Calculated properties

crystal; space group; system; expt.; method; remark; result
SC16 GaAs; Pa-3; ε_biax = +1.6% in the (001) plane; -; r2SCANh; -; "ΔE vs. the undeformed cell 4.967 meV atom⁻¹; avg. in-plane stress (+ = tension) 2.340 GPa"
Fe-Pt-Pd-Ni compound Fe6PtPdNi2; P4mm; -; -; PBEsol; -; "unit cell dimension a 2.649 Å; cell parameter along the c axis 17.08 Å; density ρ 10.45 g/cm3; average distance from each atom to its closest neighbor 2.495 Å; minimum first-shell distance around Ni 2.442 Å; longest Ni–neighbour distance in the first coordination sphere 2.649 Å"
InGaO3 (indium gallium oxide); P61; -1% strain applied along the [0001] axis; -; PBEsol; -; m_e* 0.32 m_0
Bi2Se3 (bismuth selenide); P31c; ε_biax = +2% in the (10-10) plane; unstrained Bi2Se3 (R-3m): volume = 28.38 Å³/atom (diffraction); GFN1-xTB (tight binding); -; atomic volume 26 A^3/atom
VSe (vanadium selenide); P63/mmc; (10-10) in-plane biaxial strain of +2.4%, no out-of-plane cell relaxation; -; PBEsol+DMFT; not the ground state; "maximum long-time d-shell magnetic moment in the paramagnetic phase 2.981 Bohr magnetons; largest equal-time local magnetic moment of any d shell 3.119 Bohr magnetons"
Cr2TaNb2N5 (chromium tantalum niobium nitride); P1; -; -; PBEsol; -; ΔH_f -0.9 eV atom⁻¹
KVCl6 (potassium vanadium chloride); F-43m; +1% strain applied along the [111] axis; -; SevenNet-0 (machine-learned potential); -; atomic volume 31 A^3/atom
Mn-Fe-Zn compound MnFeZn4; Immm; -; -; HSE06; -; net spin moment 1.1 μB/atom
Y2Ni3RhB4C2; C222; -; -; r²SCAN; -; atomic volume 11 A^3/atom
InGa6P5As2; R3m; -; -; HSE06; -; calculated minimum direct energy gap 1.282 eV
LaLuO3 (lanthanum lutetium oxide); Imma; -; -; TPSS; doubtful: it includes the strain energy of another functional's geometry; ΔH_f -3.5 eV atom⁻¹
Cd4MgHgSe4Te2; Pmm2; at a pressure of 3 GPa; -; HSE06; -; calculated minimum direct energy gap 1.264 eV
4H hexagonal Ag; -; +4.5% shear deformation between [1-100] and [11-20]; -; SCAN; -; "density of states within about 0.2 eV of the Fermi energy 0.266 states/eV per atom; Fermi-surface average of v_F 14.33 10⁵ m/s"
MgMn2O8 (magnesium manganese oxide); P-3m1; -; -; PET-OMat-S+D3(BJ) (machine-learned potential); -; atomic volume 14 A^3/atom
Zr6N; P-31m; -; -; PBEsol; -; density of states within about 0.2 eV of the Fermi energy 0.906 states/eV per atom
Ni-Ag-In compound NiAg5In4; C2/m; (001) in-plane biaxial strain of +2.4%, no out-of-plane cell relaxation; -; r²SCAN; -; calculated band gap E_g 0.0 eV